Calculated properties

Mn₂NiCuSb₂ (#216) / r²SCAN / cell volume per atom: 17.9 Å3/atom
Co6Ga (R-3), double counting: fixed, bands: pbesol, kelvin: 600 / PBEsol+DMFT at 600 K with a fixed double counting / relative DMFT spectral weight of the magnetic ions at the poorer gap edge (taken as 0 for no gap or a gap set by a wide band): 0.00 %
Mg3(BO3)N (R3m), no spin / r2SCAN+rVV10 / formation energy: -2.27 eV atom⁻¹
Hf₃N₄ (trihafnium tetranitride) (#12) / r²SCAN / cell volume per atom: 11.9 Å3/atom; vs measured: Hf3N4 (I-43d): volume 10.75 Å³/atom (diffraction)
Mn₂AlSn₃Si₃ (#139) / r²SCAN / B0: 83 GPa
Al₃B (#166) / r²SCAN / cell volume per atom: 13.5 Å3/atom
InAl(BO₃)₂ (#148) / r²SCAN / ε∞ (r2SCAN): 3.27
Nd₂Mn₂AlGeSi₂ (#38) / r²SCAN / formation energy: -0.66 eV atom⁻¹
CaAl₉Sn₅ (#143) / r²SCAN / calculated density: 4.02 g/cc / energy of cohesion: 3.35 eV atom⁻¹ / density of states at the Fermi level: 0.343 per eV per atom
MgMnVO₃ (#156) / r²SCAN / maximum local magnetic moment: 4.12 Bohr magnetons / μ0M: 0.00 T / min(E_non-FM) − EFM: -216 meV per magnetic atom
Fe₄Rh₃Pd (#123) / r2SCAN+DMFT at 600 K with a fixed double counting / mean long-time local moment on iron in dynamical mean-field theory: 2.80 Bohr magnetons
epsilon-cobalt monosilicide / r²SCAN / negative of the reaction energy (−ΔEr) with solid S: 0.78 eV per S atom / first-step mass gain due to S uptake: 110.5 %